Ba2Sb (Pnma); r2SCAN+rVV10; ΔE<sub>f</sub>: -1.10 eV per atom
TaLaBa<sub>2</sub>O<sub>6</sub> (P2<sub>1</sub>/c, #14); HSE; computed minimum direct energy gap: 5.21 eV; density ρ: 7.12 g/cm^3; decomposition energy (negative if stable): -14 meV per atom
FeRb<sub>3</sub>O<sub>2</sub> (P4<sub>2</sub>/mnm, #136), ion: Rb, by: vacancy; the learned potential PET-OMat (on structures that it relaxed and DFT didn't); MLIP energy barrier for rubidium migration via the vacancy mechanism: 0.12 eV; activation energy for rubidium migration in all three dimensions by the vacancy mechanism, from a machine-learned interatomic potential: 0.12 eV
TaYBa<sub>2</sub>O<sub>6</sub> (R-3, #148); HSE; computed bandgap: 5.13 eV [measured: TaYBa2O6 (Fm-3m): band gap 4.6 eV (powder, diffuse reflectance)]
SnLuLi (P6<sub>3</sub>mc, #186); r²SCAN; V/N: 21.8 Å³/atom
Mn5Fe2S8 (C2); r2SCAN+rVV10; largest local moment: 4.09 μ_B; magnetisation μ<sub>0M</sub>: 0.19 T; ferromagnetic stabilization energy relative to the lowest competing magnetic order: -368.4 meV per magnetic atom
NbKS<sub>2</sub> (P6<sub>3</sub>/mmc, #194); r²SCAN; ΔE<sub>f</sub>: -1.39 eV per atom
Be<sub>2</sub>LuF<sub>7</sub> (C2/m, #12); r²SCAN; magnetic moment: 0.00 μB/atom
Ru<sub>2</sub>KP<sub>2</sub> (I4/mmm, #139); r2SCAN+rVV10; density ρ: 5.12 g/cm^3; decomposition energy (negative if stable): -68 meV per atom; cohesive energy E<sub>c</sub>: 4.99 eV per atom; density of states at the Fermi energy: 0.43 per eV per atom
TlAuSe (Cmme); r2SCAN+rVV10; magnetic moment: 0.00 μB/atom
CoF4 (P2/c), element: Li; r2SCAN+U; average binding energy E<sub>b</sub> of Li in the voids of the host lattice: 6.90 eV per atom; average lithium insertion voltage: 6.90 V; ΔV/V<sub>0</sub> on Li insertion: 2.7 %; lithium atoms accommodated per host formula unit: 0.5; decomposition energy after filling with lithium (negative if stable): 22 meV per atom
SnRb<sub>2</sub>O<sub>2</sub>F<sub>2</sub> (I4/mmm, #139); HSE; computed bandgap: 2.75 eV
Y3ScO6 (R3); r²SCAN; magnetic moment: 0.00 μB/atom
NpLiCsSe<sub>2</sub>S (Cmcm, #63); r²SCAN; largest local moment: 3.01 μ_B; magnetisation μ<sub>0M</sub>: 0.20 T; ferromagnetic stabilization energy relative to the lowest competing magnetic order: -0.1 meV per magnetic atom
TlGe<sub>2</sub>Te<sub>3</sub> (C2/m, #12); HSEsol; V/N: 32.4 Å³/atom
AgSb<sub>2</sub>F<sub>12</sub> (P-1, #2); r2SCAN+rVV10; density ρ: 4.69 g/cm^3; decomposition energy (negative if stable): -31 meV per atom; cohesive energy E<sub>c</sub>: 3.56 eV per atom
BeBa<sub>2</sub>Li<sub>2</sub>Si<sub>5</sub>O<sub>14</sub> (P2<sub>1</sub>, #4); HSE; computed minimum direct energy gap: 6.48 eV
ilmenite NaSbO<sub>3</sub> (R-3, #148); optB86b-vdW; V/N: 13.2 Å³/atom [measured: volume 12.92 Å³/atom (diffraction)]
NiZrAs (Pnma, #62); r²SCAN; density ρ: 8.13 g/cm^3; decomposition energy (negative if stable): 2 meV per atom; cohesive energy E<sub>c</sub>: 5.36 eV per atom; density of states at the Fermi energy: 0.44 per eV per atom
TiCCl<sub>4</sub>F<sub>4</sub> (P-1, #2); r2SCAN+D4; density ρ: 2.32 g/cm^3
orthorhombic GeS (Pnma); r²SCAN; ε<sub>∞</sub> (r2SCAN): 9.36 [measured: electronic permittivity 14.8 (along c)]
NaYI2F2 (Pmma); HSE06+D3; ΔE<sub>f</sub>: -2.74 eV per atom
HgBr2 (Pnma); DD-r2SCANH with spin-orbit coupling; bandgap difference (lowest direct − fundamental, DD-r2SCANH): 0.00 eV
Ag<sub>4</sub>Y<sub>5</sub>KO<sub>10</sub> (P6<sub>3</sub>/mmc, #194); r²SCAN; density ρ: 5.44 g/cm^3; decomposition energy (negative if stable): 3 meV per atom; cohesive energy E<sub>c</sub>: 5.65 eV per atom